{"formula": "LaGe4C4", "sg": "P-6m2", "xc": "PBEsol", "formation enthalpy [eV/atom]": 0.75}
{"formula": "Zr4Ti4Ag3Hg", "sg": "I4mm", "xc": "SevenNet-l3i5 (machine-learned potential)", "G_Hill [GPa]": 29.94, "E_Hill [GPa]": 81.86, "C11 [GPa]": 144.5, "C12 [GPa]": 69.19, "C13 [GPa]": 87.82, "C33 [GPa]": 148.6}
{"formula": "Heusler TaCo2Al", "case": "biaxially strained by -0.5% in the (001) plane", "experimental value": "unstrained TaCo2Al (Fm-3m): saturation moment per atom = 0.375 μB", "xc": "MVS", "net magnetization [μB/atom]": 0.50}
{"formula": "hexagonal CsScTe2", "sg": "P6_3/mmc, No. 194", "xc": "mTASK", "hole effective mass (harmonic mean over directions) [m₀]": 0.411}
{"formula": "monoclinic LiCuBi2Se4", "sg": "P2/m, No. 10", "xc": "evGW@r²SCAN", "theoretical band gap [eV]": 0.21}
{"formula": "α-O", "sg": "C2/m, No. 12", "case": "uniaxial [010] strain of +2%", "xc": "LDA", "theoretical band gap [eV]": 1.24}
{"formula": "tetragonal Lu4Pd5In", "sg": "P4/mmm, No. 123", "xc": "r²SCAN", "atomic volume [Å^3/atom]": 19.5}
{"formula": "tetragonal HfVO4", "sg": "I4_1md, No. 109", "xc": "MACE-MPA-0 (machine-learned potential)", "C44 [GPa]": 86.82, "Poisson's ratio (Voigt–Reuss–Hill average)": 0.306, "polycrystalline P-wave velocity [km s⁻¹]": 6.721, "isotropic aggregate VS [km s⁻¹]": 3.555, "elastic-constant Debye temperature TD [K]": 522.6}
{"formula": "CsNa2SbSe4", "sg": "I-42m", "case": "+0.8% uniaxial strain along [100]", "xc": "DD-r²SCANH", "theoretical smallest direct gap [eV]": 3.446}
{"formula": "polar orthorhombic ZrO2", "experimental value": "ZrO2 (monoclinic, P21/c): smallest direct gap = 5.3 eV (electron energy loss spectroscopy)", "xc": "GW (G₀W₀@PBE)", "theoretical smallest direct gap [eV]": 5.499}
{"formula": "trigonal TaNb3Ni8", "sg": "P3m1, No. 156", "case": "biaxially strained by +1% in the (10-10) plane", "xc": "r²SCAN", "theoretical band gap [eV]": 0.00}
{"formula": "tetragonal Ca2Ir4ZnGe3", "sg": "P-4m2, No. 115", "xc": "PBEsol", "atomic volume [Å^3/atom]": 17.6}
{"formula": "trigonal Li2SnF6", "sg": "P321, No. 150", "xc": "r²SCAN", "theoretical band gap [eV]": 6.44}
{"formula": "hexagonal CaZnGe", "sg": "P6_3/mmc, No. 194", "xc": "PBEsol", "atomic volume [Å^3/atom]": 21.0}
{"formula": "Li2SnTe3", "sg": "Cm", "case": "Cm order", "xc": "HSE06", "formation enthalpy [eV/atom]": -0.59}
{"formula": "tetragonal LaCoZn6", "sg": "P4/mmm, No. 123", "xc": "LDA", "remark": "not the ground state; doubtful", "net magnetization [μB/atom]": 0.06}
{"formula": "orthorhombic K2BaIrO5", "sg": "Immm, No. 71", "case": "biaxially strained by -0.5% in the (001) plane", "xc": "r²SCAN", "lattice constant a [Å]": 3.827, "length of lattice vector b [Å]": 5.880, "cell parameter along the c axis [Å]": 12.61, "density ρ [g/cm³]": 5.708, "average nearest-neighbor distance [Å]": 2.199, "smallest first-neighbour distance of iridium [Å]": 1.914}
{"formula": "Mo2IrCo2Pt3", "sg": "Pmm2", "xc": "PET-OMat-S (machine-learned potential)", "lowest Γ-point phonon frequency excluding acoustic modes (imaginary reported as negative) [cm^-1]": 57.85}
{"formula": "triclinic C5H5N3O", "sg": "P-1, No. 2", "case": "at 8 GPa", "xc": "rVV10", "theoretical smallest direct gap [eV]": 1.919}
{"formula": "monoclinic C8H18As2O4", "sg": "C2/m, No. 12", "case": "at 1 GPa", "xc": "HSE06+D3", "remark": "doubtful", "electron effective mass [m₀]": 3.18}
{"formula": "L10 CoPt", "sg": "P4/mmm", "case": "+4.5% biaxial strain in the (001) plane, other dimensions held", "experimental value": "unstrained CoPt (P4/mmm): net moment = 1.2 μB/atom", "xc": "PBEsol", "net magnetization [μB/atom]": 1.19}
{"formula": "tetragonal RuPd8", "sg": "I4/mmm, No. 139", "xc": "PBEsol", "elastic-constant Debye temperature TD [K]": 330.3}
{"formula": "cubic MoFe3Te4", "sg": "P-43m, No. 215", "xc": "MACE-MPA-0 (machine-learned potential)", "lowest Γ-point phonon frequency excluding acoustic modes (imaginary reported as negative) [cm^-1]": 21.15}
{"formula": "tetragonal PdNiSn4", "sg": "P4/mmm, No. 123", "xc": "SevenNet-l3i5 (machine-learned potential)", "formation enthalpy [eV/atom]": -0.28}